First-principles data

We ran r2SCAN on BaSc8As4Se6 (Cmcm) and found that its surface energy of the lowest termination of the easiest face is 0.44 J/m² and its work function of the lowest termination of the easiest face is 4.38 eV.

When Al6ZnOs4Si (P1, No. 1) is calculated with r2SCAN, the cohesive energy is 5.54 eV/atom.

When the (111) face of Sn2In2O7 (Fd-3m, No. 227) is calculated with r2SCAN (remark: may be polar), the surface energy is 1.26 J/m².

We ran r2SCAN+rVV10 on Zn4Mg4P12ON24 (P-43m, No. 215) and found that its volume is 11.5 Å³ per atom.

When smithsonite (ZnCO3) (R-3c) is calculated with HSE06, the complexity factor of the electrons in HSE06 is 2.1, the electron mass in HSE06, in the lightest direction is 0.57 mₑ, the electron mass in HSE06, in the heaviest direction is 1.21 mₑ, the least vertical distance from the electrons' band to the next, near its edge, in HSE06 is 0.13 eV, the assured complexity factor of the electrons in HSE06 is 2.1 and the assured density-of-states mass of the electrons in HSE06 is 1.15 mₑ.

We ran r2SCAN on the (0001) surface of Ta3C2 (R3m) and found that its surface energy is 2.86 J/m².

We ran r2SCAN on Al6Au3CuPd6Ni2 (Cm, No. 8) and found that its formation energy is -0.61 eV per atom.

We ran r2SCAN on a neutral vacancy on the oxygen sublattice in pyrochlore Ru2Tl2O7 (O-rich chemical potentials) and found that its formation energy is 0.15 eV.

When a dilute Cu solute in NbTaHfC3 (P3m1, No. 156) is calculated with r2SCAN, the heat of solution of Cu is 2.90 eV, the heat of solution of Cu at saturation is 2.90 eV, the change of volume by one atom of Cu is 8.7 Å³ and the excess of the heat at saturation over that from the element is 0.00 eV.

When MnGeO4 (Pbcn) is calculated with HSE06, the computed least direct gap is 3.70 eV and the computed band gap with spin-orbit coupling is 3.67 eV.

When Al14Th6Y2KTe2 (R-3m, No. 166) is calculated with r2SCAN, the magnetic moment is 0.00 μB per atom.

When Zn2PCl (I-42d) is calculated with r2SCAN, the bulk modulus is 46 GPa.

When CeSc6In9(BO3)16 (R-3) is calculated with HSE06, the volume is 10.5 Å³ per atom.

We ran G0W0 with spin-orbit coupling on TiBi6F22 (P-1, No. 2) and found that its computed band gap is 6.82 eV.

We ran HSE06 on Ca2SeS (P3m1, No. 156) and found that its computed band gap is 2.65 eV.

When ZnCsPH4Br4 (Pnma, No. 62) is calculated with r2SCAN, the formation energy is -0.80 eV per atom.

We ran r2SCAN on the (010) face of W11HfSc7SbO48 (P1, No. 1) and found that its surface energy is 0.44 J/m².

We ran r2SCAN+U on the (110) face of Cr2Ni8O11 (P-1, No. 2) and found that its surface energy is 1.65 J/m².

When Sn2HfO4 (P2_1/c, No. 14) is calculated with r2SCAN+rVV10, the magnetic moment is 0.00 μB per atom.

We ran HSE06 on Pb2BaAs2 (R-3m, No. 166) and found that its computed least direct gap is 0.11 eV.

When the (001) face of Co4AsP3 (P2_1/m, No. 11) is calculated with r2SCAN (remark: on (001), next to Co and P), the energy of H2's fragments side by side in r2SCAN is -0.39 eV.

We ran HSE06 on Sr3SiO (P6_3/m, No. 176) (spin-unpolarized) and found that its computed least direct gap is 1.55 eV and its density is 3.92 g/cm³. Experimentally, Sr3SiO (Pnma) has an optical gap of 0.84 eV (from a Tauc plot for a direct gap, at room temperature, by diffuse reflectance, on a pressed powder).

We ran HSE06 on NH4Cd2ClF4 (Pnma) and found that its computed band gap is 4.56 eV.

When B2 ruthenium aluminide (Pm-3m, No. 221) is calculated with r2SCAN, the magnetic moment is 0.00 μB per atom.